Calculated properties

With r²SCAN, we obtain for Co3PtN in Pm-3m an average net Bader charge per Co atom of 0.74 e, an average net Bader charge per Pt atom of -0.85 e and an average net Bader charge per N atom of -1.38 e.
With r2SCAN+rVV10, we obtain for Y<sub>5</sub>BTe<sub>2</sub> in #55 a worst-axis resistivity scaling figure of merit ρ<sub>0</sub> × λ of 53.1 ×10⁻¹⁶ Ω m² and a spin polarization of the current of -5 %.
Calculations on SrCaAl<sub>2</sub>Si<sub>2</sub> in #164 with r²SCAN yield an interband imaginary permittivity ε″ at 0.5 eV of 1.5, an interband imaginary permittivity ε″ at 0.75 eV of 7.4, an interband imaginary permittivity ε″ at 1 eV of 18, an interband imaginary permittivity ε″ at 1.25 eV of 11, an interband imaginary permittivity ε″ at 1.5 eV of 4.3 and an interband imaginary permittivity ε″ at 2 eV of 4.8.
With r²SCAN, we obtain for TiFePt<sub>3</sub> in #15 a shortest Fe–Pt bond length of 2.65 Å, a shortest Ti–Pt bond length of 2.66 Å and a shortest Pt–Pt distance of 2.75 Å.
With r²SCAN, we obtain for Au<sub>4</sub>GaSn in #12 a volume per atom of 20 Å3/atom.
With r²SCAN, we obtain for K<sub>3</sub>YIn<sub>2</sub>O<sub>6</sub> in #12 a volume per atom of 15 Å3/atom.
Calculations on Ca(NH<sub>3</sub>)(H<sub>5</sub>BN)<sub>2</sub> in #14 with r2SCAN+rVV10 yield an enthalpy of formation of -0.5 eV/atom.
Calculations on K<sub>3</sub>Ta<sub>2</sub>S<sub>11</sub> in #15 with r2SCAN+rVV10 yield a volume per atom of 26 Å3/atom. In experiments on it, the volume is 25.98 Å³/atom (diffraction).